Formula, Symmetry, Functional, Remark, Result, lab value
Sn₂CGe, "R3m, No. 160", PBE+D3(BJ), doubtful, ⟨v_F⟩ 4.640 10⁵ m/s, -
FeCoNi, "Imm2, No. 44", LDA, -, ⟨v_F⟩ 2.257 10⁵ m/s; highest spin magnetic moment among all atomic sites 2.259 Bohr magnetons, -
TiS₂, "P3̄m1, No. 164", PBE+D3(BJ), -, ⟨v_F⟩ 3.351 10⁵ m/s, -
TiSi, "Cmmm, No. 65", PBEsol, doubtful, ⟨v_F⟩ 4.345 10⁵ m/s, -
Ca₃Sr, "Pm3̄m, No. 221", r2SCAN, doubtful, ⟨v_F⟩ 3.503 10⁵ m/s, -
PtCu, P-6m2, PW91, -, ⟨v_F⟩ 7.407 10⁵ m/s, -
HfTi₂, "P6̄m2, No. 187", PW91, doubtful, ⟨v_F⟩ 2.427 10⁵ m/s, -
MnFeCo₂, "Immm, No. 71", PBE, -, ⟨v_F⟩ 3.034 10⁵ m/s; degree of spin polarisation around E_F -8.57 %; highest spin magnetic moment among all atomic sites 2.710 Bohr magnetons, -
SnSb, "P4/mmm, No. 123", LDA, doubtful, ⟨v_F⟩ 11.37 10⁵ m/s, -
InGaNSb, "P3m1, No. 156", PBE+D3(BJ), doubtful, ⟨v_F⟩ 3.963 10⁵ m/s, -
hcp Rh, P63/mmc, revPBE, doubtful, ⟨v_F⟩ 3.532 10⁵ m/s, -
AuCu3-type ScIn₃, "Pm3̄m, No. 221", LDA, doubtful, ⟨v_F⟩ 6.020 10⁵ m/s, -
NiAg, "Pm3̄m, No. 221", PBE, -, ⟨v_F⟩ 2.278 10⁵ m/s; highest spin magnetic moment among all atomic sites 0.212 Bohr magnetons, -
L12 PtCu₃, -, r2SCAN, doubtful, ⟨v_F⟩ 5.616 10⁵ m/s, -
LiAlPI, R3m, LDA, -, ⟨v_F⟩ 2.813 10⁵ m/s, -
CoPdGeSi, "P4mm, No. 99", PBE, -, ⟨v_F⟩ 3.555 10⁵ m/s; Hill-averaged shear modulus G_H 42.33 GPa; Young's modulus E in the Hill approximation 116.3 GPa; elastic constant C11 165.7 GPa; elastic constant C12 155.3 GPa; elastic constant C13 130.5 GPa, -
Cu₃Ni, "Pm3̄m, No. 221", PBE, doubtful, ⟨v_F⟩ 4.764 10⁵ m/s, -
L11 NiCu, -, r2SCAN, -, ⟨v_F⟩ 3.982 10⁵ m/s, -
Ti₂SiGe, "C2/m, No. 12", r2SCAN+rVV10, doubtful, ⟨v_F⟩ 3.527 10⁵ m/s, -
hcp Gd, -, WC, -, ⟨v_F⟩ 1.740 10⁵ m/s; highest spin magnetic moment among all atomic sites 7.219 Bohr magnetons, "ordered moment = 6.44 μB (single crystal, for Gd, local 4f moment by spin density integration, below saturation at unstated measurement temperature, excludes conduction electron polarization, polarized neutron diffraction)"
fcc Ag, -, LDA (VWN), -, ⟨v_F⟩ 13.85 10⁵ m/s, -
MnFeTe₂, "P3̄m1, No. 164", PBE, -, ⟨v_F⟩ 3.626 10⁵ m/s; highest spin magnetic moment among all atomic sites 3.529 Bohr magnetons, -
BaSi, "Cmcm, No. 63", PBE, doubtful, ⟨v_F⟩ 2.599 10⁵ m/s, -
InGaSb2, Cm, PBEsol, doubtful, ⟨v_F⟩ 8.696 10⁵ m/s, -
CoAl3, Pm-3m, r2SCAN, doubtful, ⟨v_F⟩ 5.787 10⁵ m/s, -
InAlNSb, "P3m1, No. 156", PBE+D3, doubtful, ⟨v_F⟩ 4.017 10⁵ m/s, -
LiBeIrCu, "F4̄3m, No. 216", PBEsol, -, ⟨v_F⟩ 8.662 10⁵ m/s; Hill-averaged shear modulus G_H 70.37 GPa; Young's modulus E in the Hill approximation 183.6 GPa; elastic constant C11 220.6 GPa; elastic constant C12 124.6 GPa; elastic constant C44 90.95 GPa, -
TiS, "P6̄m2, No. 187", BLYP, -, ⟨v_F⟩ 2.142 10⁵ m/s, -
Heusler TiCo2Sn, Fm-3m, PBE, -, ⟨v_F⟩ 2.979 10⁵ m/s; highest spin magnetic moment among all atomic sites 0.987 Bohr magnetons, "ordered moment = 1.03 μB (for Co, Moment per Co)"
L12 Ni3Pt, Pm-3m, PBE, doubtful, ⟨v_F⟩ 2.486 10⁵ m/s, -
TiTe₂, "R3m, No. 160", LDA, -, ⟨v_F⟩ 2.473 10⁵ m/s, -
HfZrN₂, "P6̄m2, No. 187", PBE, doubtful, ⟨v_F⟩ 4.610 10⁵ m/s, -